Computed values

Crystal  Space group  System  Method  Remark  Volume [Å³ per atom]  experiment
Zr4MoN4  #87  +0.75% (001) biaxial strain  PET-MAD-S 1.6 (machine-learned potential)  -  13  -
CsRbPdSe2  #44  -  PET-OMat-S (machine-learned potential)  -  32  -
L12 TiPd3  -  uniaxially strained by -1.2% along [111]  DFT (LDA)  -  14  unstrained TiPd3 (Pm-3m): volume = 13.94 Å³/atom (diffraction)
Sc4RuCo  #123  +0.5% (001) biaxial strain  SevenNet-0 (machine-learned potential)  -  20  -
W3N  #182  -  PET-MAD-S 1.6 (machine-learned potential)  -  13  -
FePdPtAu5  Pmm2  -  PET-OMat-S (machine-learned potential)  not the ground state  17  -
AgBGeO4  #82  -  PBEsol+D3(BJ)  -  12  -
KIrS2  P63/mmc  -  hybrid DFT (HSE06)  -  20  -
C8H18N2Te4  #12  at a pressure of 0.5 GPa  HSE06+D3(BJ)  -  12  -
K2VI5Br  #107  -  hybrid DFT (HSE06)  -  40  -
In2Ga3P2Sb3  #160  -  PET-MAD-S 1.6 (machine-learned potential)  -  28  -
C12H18Cd2Cl4N6Se2  P-1  -  HSE06+D3  -  12  -
MnCo2B4  #71  AFM ↑↑↓↓  DFT (r2SCAN)  doubtful  8  -
Al2Se3S2  #8  uniaxially strained by +1% along [010]  DFT (r2SCAN)  -  24  -
MnF3  #221  -  MACE-MPA-0 (machine-learned potential)  -  15  MnF3 (C2/c): volume = 12.55 Å³/atom (diffraction)
MoInO4  #164  -  PET-OMat-S (machine-learned potential)  -  19  -